First-principles data

formula, space group, system, measured, functional, remark, result
WMoSe3Te, C2/m, "sheet, 1 layer", -, r2SCAN+D3(BJ), -, cleavage energy 0.44 J/m2
wurtzite magnesium selenide, -, "(10-10)-oriented surface, d_slab = 7.3 Å", "bulk MgSe (zincblende, F-43m): band gap 4.0 eV", HSE06@PBE, -, computed band gap 3.70 eV
TaC, F-43m, -, TaC (Fm-3m): volume 11.04 Å³/atom (diffraction), PET-MAD-S 1.6 (machine-learned potential), -, volume 14.0 Å³/atom
TaW₆Mo, "P2/m, #10", -, -, LDA, -, density of states within about 0.4 eV of the Fermi level 0.443 states/eV per atom
Ga₃PAsSb, "Cm, #8", "(010)-oriented surface, d_slab = 8.1 Å", -, GGA-PBEsol, -, ionization potential 4.93 eV
columbite-type stannic oxide, -, "(100)-oriented surface, d_slab = 9.5 Å", -, r²SCAN, -, mean distance to the nearest neighbour 2.013 Å; distance between the film's outermost nuclei 9.258 Å; shortest distance between two atoms 1.962 Å
monoclinic InGaO₃, -, -, -, r²SCAN, doubtful: it includes the strain energy of another functional's geometry, formation energy -1.99 eV/atom
InAlZnO₄, "R3m, #160", -, -, r²SCAN, -, volume 11.2 Å³/atom